{"formula": "K₂TlNbO₄", "sg": "I-42m, No. 121", "xc": "SevenNet-l3i5 (machine-learned potential)", "remark": "without LO-TO splitting", "top optical phonon [cm⁻¹]": 782}
{"formula": "Co₂Pt₂Ni₃", "sg": "Cm, No. 8", "xc": "SevenNet-l3i5 (machine-learned potential)", "remark": "without LO-TO splitting", "top optical phonon [cm⁻¹]": 254}
{"formula": "Na₂NiS₂", "sg": "Ibam, No. 72", "xc": "PBEsol", "remark": "not the ground state; without LO-TO splitting", "top optical phonon [cm⁻¹]": 330}
{"formula": "MnFe₅Pd₂", "sg": "Pmmm, No. 47", "xc": "SevenNet-0 (machine-learned potential)", "remark": "doubtful: it relaxed to a cell whose proportions differ from the given one's by over 8%; without LO-TO splitting", "top optical phonon [cm⁻¹]": 289}
{"formula": "LiO2Cl", "sg": "Cmcm", "xc": "SevenNet-0 (machine-learned potential)", "remark": "doubtful: it relaxed to a cell whose proportions differ from the given one's by over 8%; without LO-TO splitting", "top optical phonon [cm⁻¹]": 786}
{"formula": "Sc₄Pd₃In", "sg": "R-3m, No. 166", "xc": "HSE06", "remark": "without LO-TO splitting", "top optical phonon [cm⁻¹]": 238}
{"formula": "Nb₄Li₃", "sg": "P6/mmm, No. 191", "xc": "PBEsol", "remark": "without LO-TO splitting", "top optical phonon [cm⁻¹]": 586}
{"formula": "Ta₃MoW₂C₃", "sg": "P3m1, No. 156", "xc": "PBEsol", "remark": "without LO-TO splitting", "top optical phonon [cm⁻¹]": 684}
{"formula": "C₈H₂₀AsLiO₄", "sg": "C2/c, No. 15", "xc": "r2SCAN+D3(BJ)", "remark": "without LO-TO splitting", "top optical phonon [cm⁻¹]": 3140}
{"formula": "C₂As₂O₆S₂", "sg": "C2/c, No. 15", "case": "at 6 GPa", "xc": "HSE06+D3(BJ)", "remark": "without LO-TO splitting", "top optical phonon [cm⁻¹]": 1672}
{"formula": "AuCuIn", "sg": "P-6m2", "xc": "PET-OMat-S (machine-learned potential)", "remark": "without LO-TO splitting", "top optical phonon [cm⁻¹]": 170}
{"formula": "Nb₁₁Cr", "sg": "Cmmm, No. 65", "xc": "PBEsol", "remark": "without LO-TO splitting", "top optical phonon [cm⁻¹]": 234}
{"formula": "Nb₂MoAu₂", "sg": "I4/mmm, No. 139", "xc": "PBEsol", "remark": "without LO-TO splitting", "top optical phonon [cm⁻¹]": 252}
{"formula": "Sc₃YGaN₅", "sg": "Imm2, No. 44", "xc": "PET-MAD-S 1.6 (machine-learned potential)", "remark": "without LO-TO splitting", "top optical phonon [cm⁻¹]": 667}
{"formula": "Y₂ScAlO₆", "sg": "R-3, No. 148", "case": "uniaxial strain ε = +1.6% along [0001]", "xc": "PBEsol", "remark": "without LO-TO splitting", "top optical phonon [cm⁻¹]": 703}
{"formula": "zinc blende HgSe", "xc": "MACE-MPA-0+D3(BJ) (machine-learned potential)", "remark": "without LO-TO splitting", "top optical phonon [cm⁻¹]": 116, "observed": "highest zone-centre phonon = 133 cm⁻¹ (90 K, Raman scattering)"}
{"formula": "BaCuSeO6", "sg": "P312", "xc": "MACE-MPA-0 (machine-learned potential)", "remark": "without LO-TO splitting", "top optical phonon [cm⁻¹]": 594}
{"formula": "TaNbWMo", "sg": "F-43m", "xc": "SevenNet-l3i5 (machine-learned potential)", "remark": "without LO-TO splitting", "top optical phonon [cm⁻¹]": 155}
{"formula": "Ru5Al2In", "sg": "Cmmm", "xc": "PET-OMat-S (machine-learned potential)", "remark": "without LO-TO splitting", "top optical phonon [cm⁻¹]": 286}
{"formula": "Mn₄NO", "sg": "I4₁md, No. 109", "xc": "PBEsol", "remark": "not the ground state; without LO-TO splitting", "top optical phonon [cm⁻¹]": 653}
{"formula": "GePtO₄", "sg": "I4₁md, No. 109", "xc": "MACE-MPA-0 (machine-learned potential)", "remark": "without LO-TO splitting", "top optical phonon [cm⁻¹]": 671}
{"formula": "HfTa3Nb3C7", "sg": "R3m", "xc": "SevenNet-0 (machine-learned potential)", "remark": "without LO-TO splitting", "top optical phonon [cm⁻¹]": 639}
{"formula": "Nb₄Se₃S₅", "sg": "P3m1, No. 156", "xc": "rVV10", "remark": "without LO-TO splitting", "top optical phonon [cm⁻¹]": 355}
{"formula": "InSe", "case": "sheet", "xc": "PBEsol", "remark": "without LO-TO splitting", "top optical phonon [cm⁻¹]": 226}
{"formula": "Nb₅Cd", "sg": "Cmmm, No. 65", "xc": "HSE06", "remark": "without LO-TO splitting", "top optical phonon [cm⁻¹]": 247}
{"formula": "C₂₆H₁₀F₄S₄", "sg": "P2₁/c, No. 14", "case": "at 1.5 GPa", "xc": "rVV10", "remark": "without LO-TO splitting", "top optical phonon [cm⁻¹]": 3171}
{"formula": "ZrTiMoO6", "sg": "Cm", "xc": "PET-OMat-S (machine-learned potential)", "remark": "without LO-TO splitting", "top optical phonon [cm⁻¹]": 756}
{"formula": "CrTiCl₅", "sg": "Immm, No. 71", "xc": "PBEsol", "remark": "without LO-TO splitting", "top optical phonon [cm⁻¹]": 392}
{"formula": "Ti2Ta3Si4", "sg": "P21/c", "xc": "PET-OMat-S (machine-learned potential)", "remark": "without LO-TO splitting", "top optical phonon [cm⁻¹]": 458}
{"formula": "ZrNiSi₃", "sg": "P2/m, No. 10", "xc": "PBEsol", "remark": "without LO-TO splitting", "top optical phonon [cm⁻¹]": 513}
{"formula": "LuF₃", "sg": "Pm-3m, No. 221", "case": "+2.4% strain along the [001] axis, no transverse cell relaxation", "xc": "PBEsol", "remark": "without LO-TO splitting", "top optical phonon [cm⁻¹]": 430, "observed": "unstrained LuF3 (Pnma): highest zone-centre phonon = 528 cm⁻¹ (295 K, polarized Raman)"}
{"formula": "TiSe₂", "case": "ultrathin sheet", "xc": "LDA", "remark": "without LO-TO splitting", "top optical phonon [cm⁻¹]": 313}